| Crystal | Space group | Case | Theory | Remark | Volume [A^3/atom] | experiment |
|---|---|---|---|---|---|---|
| tetragonal Ti2CaBaO6 | P4/mmm | [110] axis strained uniaxially by +0.8% | DFT-PBE | - | 12 | - |
| trigonal W2Nb2SSe7 | P3m1 | - | DFT (LDA) | - | 20 | - |
| triclinic CrNaAsO4 | P-1 | - | PBE+U | - | 15 | - |
| trigonal Sn6C5Ge | P3m1 | - | DFT (LDA) | - | 17 | - |
| cubic AlMoWTi | F-43m | - | DFT-PBE | - | 16 | - |
| monoclinic AlGaInAs3 | Cm | - | DFT-PBE | - | 25 | - |
| monoclinic CrNdCaO4 | C2/m | - | PBE+U | - | 13 | - |
| hexagonal V3Zr10Si | P6_3/mmc | - | DFT-PBE | - | 21 | - |
| orthorhombic SnAuCuPd | Pmm2 | - | MACE-MPA-0 (machine-learned potential) | - | 17 | - |
| trigonal PtTiS2Se2 | P-3m1 | +1% biaxial strain parallel to (0001) | GFN1-xTB (tight binding) | doubtful: it relaxed to a cell whose proportions differ from the given one's by over 8% | 18 | - |
| MgTe3 | P-421m | - | DFT-PBE | - | 36 | - |
| delafossite CoPtO2 | - | [11-20] axis strained uniaxially by -1.5% | DFT (r2SCAN) | - | 10 | - |
| rhombohedral CrTiCSi | R3m | [0001] axis strained uniaxially by -1.5% | MACE-MPA-0 (machine-learned potential) | - | 12 | - |
| monoclinic W3Nb2TaC5 | Cm | +1% biaxial strain parallel to (010) | MACE-MPA-0 (machine-learned potential) | - | 12 | - |
| rhombohedral Nb5ZrN6 | R32 | - | DFT (LDA) | - | 10 | - |
| monoclinic InAl3AsBi3 | Cm | -2.4% biaxial strain parallel to (001) | DFT-PBEsol | - | 30 | - |
| TiVCo2Si2 | Pmc21 | -2.4% uniaxial strain along [001] | PET-OMat-S (machine-learned potential) | - | 12 | - |
| orthorhombic ordered Mg0.5Zn0.5O | Pmc2_1 | [100] axis strained uniaxially by -1.6% | rigid-ion Morse (force field) | - | 12 | - |
| rutile MnF2 | P42/mnm | +3.6% biaxial strain in the (001) plane | DFT-PBEsol | not the ground state | 14 | unstrained MnF2 (P42/mnm): volume 13.11 Å³/atom (diffraction) |
| hexagonal TaBiSe4 | P-6m2 | - | PBE+D3(BJ) | - | 24 | - |
| trigonal AlGaAsSb | P3m1 | -0.8% biaxial strain parallel to (0001) | DFT-PBE | - | 26 | - |
| rhombohedral NiMnPtPdCo2Fe2 | R3m | at 12 GPa | DFT-PBE | - | 12 | - |
| tetragonal Hf2CaBaO6 | P4mm | 67% unlike-species pairs, P4mm ordering | DFT (LDA) | - | 14 | - |
| Cd2Hg2STe3 | Pm | +1.2% biaxial strain in the (100) plane | PET-OMAD-S+D3(BJ) (machine-learned potential) | - | 31 | - |